## Tl₃AsSe₃ [R3m]
HSE06 results
calculated band gap: 1.02 eV
measured: band gap = 1.3 eV

## CaPbAl4O8 [Imm2]
r2SCAN results
density: 4.46 g/cm³
energy above competing phases: 24 meV/atom
cohesive energy: 6.00 eV/atom

## Cu₅Au₆ [Immm], (112) surface
r2SCAN results
surface energy: 1.15 J/m²

## ordered Mg₀.₁₂₅Zn₀.₈₇₅Se [F4̄3m]
HSE06 results
calculated band gap with spin-orbit coupling: 2.28 eV
density: 4.91 g/cm³
energy above competing phases: 8 meV/atom

## Ba₂CdAs₂ [Cmc2₁]
HSE06+D3 results
calculated least direct gap: 1.18 eV
calculated band gap with spin-orbit coupling: 1.12 eV
density: 5.79 g/cm³
energy above competing phases: -49 meV/atom

## alpha-Si₃N₄, Gaᵢ defect
r2SCAN results
binding energy of one added Ga atom: -5.24 eV
volume that one added Ga atom takes up: 7.5 Å³
change of the cell's net moment with one Ga atom added: 1 μB

## Ca16CoSi7O32 [P1]
r2SCAN results
shear modulus: 54 GPa
Young's modulus: 140 GPa

## HfZr₃N [Pmn2₁], (010) surface
r2SCAN results
work function: 3.48 eV

## Y₁₁Ir₄Tl₉ [Cmmm], (010) surface
r2SCAN results
surface energy: 1.06 J/m²

## Tl₂Mn₃F₈ [C2/m]
r²SCAN+U+rVV10 results
remark: the magnetic order is undecided
largest atomic moment: 4.24 μB
magnetisation: 0.78 T
lead of parallel spins over the best other order: 0.0 meV per magnetic atom

## Cu₂ZnSnTe₂Se₂ [C2]
HSE06 results
calculated band gap: 0.56 eV

## SrCuSF [P4/nmm]
r2SCAN results
net magnetic moment: 0.00 μB per atom

## Ba₃RhZn₃ [C2/m]
r2SCAN results
volume: 30.3 Å³ per atom

## ferroelectric LiNbO₃ [R3c]
r2SCAN results
volume: 10.6 Å³ per atom
measured: volume = 10.55 Å³/atom (diffraction)

## Ba₂(CN₂)I₂ [C2/m]
HSE06 results
formation energy: -1.35 eV per atom

## KAgZrS₃ [P2₁/m]
r2SCAN results
calculated least direct gap: 1.18 eV